Computed values

Compound & Space group & Case & expt. & Method & Theoretical band gap [eV] \\
\hline
Mg2Si & Fm-3m & - & band gap = 0.77 eV (extrapolated to 0 K) & evGW0@r2SCAN & 0.58 \\
VMo$_2$ & - & (010) slab, around 11 Å thick, {110} surface in the parent cubic setting, substitutional Cr on the outermost V sites & - & HSE06 & 0.00 \\
BaZn$_2$ (110) surface & Imma, orthorhombic & 8.4 Å slab & - & r²SCAN & 0.00 \\
YCuOSe & P4/nmm, tetragonal & - & optical gap = 2.58 eV (polycrystal, bulk sample) & PBEsol & 1.32 \\
Ca$_3$Hg$_2$As$_2$P$_2$ & Cm, monoclinic & - & - & PBEsol & 0.00 \\
HfPdNiAl (11$\bar{2}$0) surface & P$\bar{6}$m2, hexagonal & 8.3 Å slab & - & HSE06 & 0.00 \\
LaYCu$_2$Si$_2$ & P$\bar{3}$m1, trigonal & - & - & r²SCAN & 0.00 \\
Ba$_4$Zn$_2$In (10$\bar{1}$1) surface & R$\bar{3}$m, rhombohedral & 9.8 Å slab & - & HISS & 0.00 \\